Simulation summary

With PBEsol, we obtain for a slab model of the (100) surface of MoSi2 (about 8 Å thick, with Nb for the outermost Mo) an electronic DOS in a window of about ±0.2 eV centered on the Fermi energy of 0.570 states/eV per atom, a spin polarisation near the Fermi level of -6.61 % and a maximum local spin moment of 0.189 Bohr magnetons.

Calculations on a sheet of MoSeS (space group P-3m1) (4 layers) with PBE+D3(BJ) yield a cleaving energy of 0.53 J m⁻².

Calculations on Au with SevenNet-l3i5 (machine-learned potential) yield a polycrystalline shear modulus in the Voigt-Reuss-Hill approximation of 9.84 GPa, an E_VRH of 28.85 GPa, a c11 of 154.2 GPa, a c12 of 131.4 GPa, a c44 of 8.95 GPa and a VRH Poisson's ratio of 0.465. In the lab, it shows a shear modulus of 28 GPa (fcc, 293 K), a Young's modulus of 81 GPa (fcc), a C11 of 192.3 GPa (fcc, 300 K), a C12 of 157 GPa (fcc, single crystal, 298 K), a C44 of 42.2 GPa (fcc) and a Poisson's ratio of 0.44 (polycrystal, 295 K).

Calculations on an In-for-Si substitution in SiC (space group No. 119) (under +0.5% of biaxial strain in the (001) plane, 1 in 16) with PBE yield a length of lattice vector a of 3.112 Å, a cell parameter along the c axis of 4.460 Å, a mean dopant–neighbour distance over the 4 closest atoms of 2.147 Å and a volumetric strain based on volume per atom of 1.823 %.